First-principles data

| Crystal | Space group | System | observed | Functional | Remark | Incompressibility [GPa] |
|---|---|---|---|---|---|---|
| CoAl2 | I4/mmm | - | - | DFT (r2SCAN) | - | 158 |
| Ta$_3$SiC$_4$ | P-43m | - | - | PET-OMat-S (machine-learned potential) | - | 199 |
| ZrVN$_2$ | P4/mmm | - | - | MACE-MPA-0 (machine-learned potential) | not the ground state | 230 |
| Au | Fm-3m | - | bulk modulus 167 GPa (fcc, ultrasonic) | optB88-vdW | - | 147 |
| Ga$_3$AlN$_3$Sb | P3m1 | - | - | MACE-MPA-0 (machine-learned potential) | doubtful: it relaxed to a cell whose proportions differ from the given one's by over 8% | 96 |
| LiCdO2 | R-3m | - | - | SevenNet-l3i5 (machine-learned potential) | - | 74 |
| hexagonal CdTe | - | - | CdTe (zincblende, F-43m): bulk modulus 42.5 GPa (ultrasonic) | bond-order (force field) | - | 37 |
| Ge$_2$SSe | R-3m | - | - | DFT (PBEsol) | - | 69 |
| ZrSiO4 | Cmmm | - | ZrSiO4 (phase not stated): bulk modulus 228 GPa | MACE-MPA-0 (machine-learned potential) | - | 227 |
| BSb | P-6m2 | - | - | rev-vdW-DF2 | - | 48 |
| HfZr$_2$TiSi$_4$ | Pm | - | - | MACE-MPA-0 (machine-learned potential) | - | 156 |
| Ga$_3$P$_2$As | P3m1 | - | - | GFN1-xTB (tight binding) | - | 65 |
| MgSiO$_3$ | C2/m | - | MgSiO3 (akimotoite): bulk modulus 212 GPa (adiabatic) | rigid-ion Morse (force field) | - | 145 |
| Ga$_4$Te$_2$SeS | Cm | - | - | PET-OMAD-S+D3(BJ) (machine-learned potential) | - | 36 |
| Ti$_4$C$_3$N | Pm-3m | - | - | DFT (PBEsol) | - | 277 |
| Fe | Im-3m | starting from orthorhombic Fmmm | bulk modulus 173 GPa (α, bcc, single crystal, 298 K, derived from measured single-crystal elastic constants) | DFT-LDA | doubtful | 248 |
| NbReGe$_2$Si$_2$ | Cm | - | - | MACE-MPA-0 (machine-learned potential) | - | 174 |
| Mn | Fm-3m | - | Mn (I-43m): bulk modulus 124 GPa (compressibility) | DFT-LDA | - | 332 |
| Fe$_{13}$Mn$_3$ | P4/mmm | - | - | MEAM (force field) | - | 165 |
| InBNAs | R3m | lattice fixed to that of InBNP | - | PET-OMat-S (machine-learned potential) | - | 156 |
| SnSi$_4$C$_5$ | I-4m2 | - | - | PET-MAD-S 1.6 (machine-learned potential) | - | 194 |
| NbIr$_3$ | Pm-3m | at a pressure of 7.5 GPa | - | DFT (PBEsol) | - | 381 |
| Ga3AlO6 | R3 | - | - | GFN1-xTB (tight binding) | - | 138 |
| ZrV3N4 | Cmmm | - | - | PET-OMat-S (machine-learned potential) | not the ground state | 266 |
| TaNbGe$_2$Si$_2$ | Cm | - | - | PET-OMAD-S (machine-learned potential) | - | 154 |
| L12 Pd3Pt | Pm-3m | - | - | PET-OMAD-S (machine-learned potential) | - | 220 |
| CuAu$_2$TeS$_3$I | Cm | - | - | DFT (PBE) | - | 18 |
| Hg3S2Se | P3m1 | - | - | DFT-LDA | - | 67 |
| MgCo2O3 | P3m1 | - | - | rigid-ion Morse (force field) | - | 119 |
| Pd | Fm-3m | - | bulk modulus 184 GPa (fcc) | GFN1-xTB (tight binding) | - | 149 |
| FeNi$_2$ | I4/mmm | - | - | PET-OMat-S (machine-learned potential) | - | 164 |
| Pd3Fe | Pm-3m | on the lattice of Co3Fe | Pd3Fe (atomically ordered cubic (Cu3Au type), Pm-3m): bulk modulus 183 GPa (high-pressure powder neutron diffraction) | EAM (force field) | - | 473 |